PrRu4P12 [Im-3] by DFT (PBE) (remark: 4f moments left out) => net magnetization 0.00 μ_B/atom
GdAl2 [Fd-3m, no. 227] by r2SCAN+D3 => net magnetization 2.52 μ_B/atom; vs expt.: saturation moment per atom 2.37 μB (printed per Gd atom)
columbite NiNb2O6 by LAK => net magnetization 0.22 μ_B/atom
UAl3 [Pm-3m] by HSE06 hybrid DFT (remark: in its own antiferromagnetic order) => net magnetization 0.00 μ_B/atom
C14 YOs2 [P63/mmc, no. 194] by DFT-LDA => net magnetization 0.00 μ_B/atom
Heusler Ni2MnSn by LAK => net magnetization 1.23 μ_B/atom; vs expt.: saturation moment per atom 1 μB (L2_1 Heusler, 3 K, SQUID M(H) extrapolated from 7 T)
chalcocyanite (CuSO4) by r2SCAN0 (remark: in its own antiferromagnetic order) => net magnetization 0.00 μ_B/atom
CeCu2Si2 [I4/mmm, no. 139] by vdW-DF3-opt2 (remark: in its own antiferromagnetic order) => net magnetization 0.00 μ_B/atom
LiCa3OsO6 [R-3c, no. 167] by revPBE (remark: in its own antiferromagnetic order) => net magnetization 0.00 μ_B/atom
Fe3Al [Fm-3m, no. 225] by DFT (PBEsol) => net magnetization 1.44 μ_B/atom; vs expt.: saturation moment per atom 1.3 μB
L12 Mn3Ir [Pm-3m] by rev-vdW-DF2 => net magnetization 0.33 μ_B/atom
Fe2VSn [Fm-3m, no. 225] by optB86b-vdW (remark: in its own antiferromagnetic order) => net magnetization 0.00 μ_B/atom
GdPt [Pnma, no. 62] by vdW-DF2 (remark: in its own antiferromagnetic order) => net magnetization 0.00 μ_B/atom; vs expt.: net moment 3.35 μB/atom (at 4.2 K, from the spontaneous magnetisation)
Heusler Co2MnSi [Fm-3m, no. 225] by LAK => net magnetization 1.25 μ_B/atom; vs expt.: saturation moment per atom 1.225 μB
hauerite (MnS2) [Pa-3] by rVV10 => net magnetization 0.33 μ_B/atom
MoI2 [Cmce, no. 64] by B3LYP (remark: it relaxed far from the starting structure) => net magnetization 0.00 μ_B/atom
TiOCl [Pmmn] by optB86b-vdW => net magnetization 0.00 μ_B/atom
GdAlO3 perovskite [Pnma, no. 62] by rVV10 (remark: in its own antiferromagnetic order) => net magnetization 0.00 μ_B/atom
cubic GaV4Se8 by vdW-DF2 => net magnetization 0.38 μ_B/atom; vs expt.: GaV4Se8 (rhombohedral lacunar spinel, R3m): saturation moment per atom 0.06462 μB (single crystal, in a saturating field, SQUID magnetometry)
α-MnAs [P63/mmc] by revPBE+D3 (remark: in its own antiferromagnetic order) => net magnetization 0.00 μ_B/atom; vs expt.: saturation moment per atom 1.7 μB (hexagonal NiAs-type, single crystal, 0 K, magnetization)
Y2C electride by DFT (PBE) => net magnetization 0.13 μ_B/atom
Cu2O(SO4) [C2/m] by B3LYP (remark: in its own antiferromagnetic order) => net magnetization 0.00 μ_B/atom; vs expt.: CuS0.5O2.5 (alloy, C2/m): saturation moment per atom 0.0575 μB (along b, 1.5 K, neutron diffraction)
CsCeCdSe3 [Cmcm, no. 63] by HSE06+D3 (remark: in its own antiferromagnetic order) => net magnetization 0.00 μ_B/atom
L12 YPd3 [Pm-3m] by r2SCAN+rVV10 => net magnetization 0.00 μ_B/atom